Computed values

Within PET-MAD-S 1.6 (machine-learned potential), ZrTaIr6 (space group P4/mmm) is found to have an atomic volume of 15.1 Å³ per atom.
Na2Rh (space group Fm-3m) (at 3 GPa) was studied in DFT-r2SCAN, where its atomic volume equals 22.0 Å³ per atom.
wurtzite AlAs (-3.6% [0001] uniaxial strain) was studied in GFN1-xTB (tight binding), where its atomic volume equals 21.3 Å³ per atom. As measured, unstrained AlAs (F-43m) has a volume of 22.67 Å³/atom (diffraction).
Within DFT-r2SCAN, Pt2PdGa (space group Fmmm) is found to have an atomic volume of 14.9 Å³ per atom.
Bi2O2S (space group Pnnm) was studied in DFT-r2SCAN, where its atomic volume equals 18.1 Å³ per atom.
Within MACE-MPA-0 (machine-learned potential), Zr4AsP (space group Imma) is found to have an atomic volume of 18.6 Å³ per atom.
Within DFT-r2SCAN, ZrMo2O8 (space group C2/c) (-0.8% [010] uniaxial strain) is found to have an atomic volume of 13.0 Å³ per atom. When unstrained ZrMo2O8 (C2/c) is measured, the volume is 13.00 Å³/atom (diffraction).
Within rev-vdW-DF2, PdSe2 (space group Pbca) (-1% uniaxial strain along [100]) is found to have an atomic volume of 20.5 Å³ per atom. Experiment gives unstrained PdSe2 (Pbca) a volume of 21.20 Å³/atom (diffraction).
TiAs2O6ClF (space group P3) was studied in DFT (LDA) (remark: doubtful: it relaxed to a cell whose proportions differ from the given one's by over 8%), where its atomic volume equals 15.0 Å³ per atom.
Within DFT-PBEsol, chalcopyrite MgSiAs2 (space group I-42d) is found to have an atomic volume of 23.4 Å³ per atom.
Within DFT-PBEsol, MoTaC2 (space group P6_3/mmc) is found to have an atomic volume of 10.8 Å³ per atom.
W3Fe5 (space group P4/mmm) (at 3 GPa) was studied in EAM (force field), where its atomic volume equals 12.8 Å³ per atom.
1T-NbTe2 (+0.75% [11-20] uniaxial strain) was studied in r2SCAN+D3(BJ), where its atomic volume equals 27.0 Å³ per atom. When unstrained NbTe2 (C2/m) is measured, the volume is 26.20 Å³/atom (diffraction).
Within MACE-MPA-0 (machine-learned potential), Ti3C (space group R-3c) is found to have an atomic volume of 14.1 Å³ per atom.
Within DFT-PBEsol, BaSnS3 (space group C2/m) is found to have an atomic volume of 25.1 Å³ per atom.
Within DFT-PBEsol, WFe5 (space group P-62m) is found to have an atomic volume of 10.8 Å³ per atom.
Within WC, Ti2PdNi3Al2 (space group P-4m2) is found to have an atomic volume of 13.0 Å³ per atom.
RhCuAg4 (space group Pmmm) was studied in DFT-PBEsol, where its atomic volume equals 15.3 Å³ per atom.
Within PET-OMat-S (machine-learned potential), 4H-ZnS is found to have an atomic volume of 20.2 Å³ per atom. Measurements on it find a volume of 19.81 Å³/atom (4-layer polytype, diffraction).
Mo2Si3C5 (space group R3m) was studied in SevenNet-l3i5 (machine-learned potential), where its atomic volume equals 11.4 Å³ per atom.
Within DFT-PBEsol, Cs2Ga2BrCl5 (space group P1) ((001)-plane biaxial strain: +1%) is found to have an atomic volume of 35.0 Å³ per atom.
InBNP (space group P3m1) (under 5 GPa) was studied in DFT-HSE06, where its atomic volume equals 13.3 Å³ per atom.
BaRuAs (space group P4/nmm) was studied in DFT (LDA), where its atomic volume equals 26.7 Å³ per atom.
Ca6SeTe5 (space group C2/m) was studied in PET-OMAD-S (machine-learned potential), where its atomic volume equals 30.1 Å³ per atom.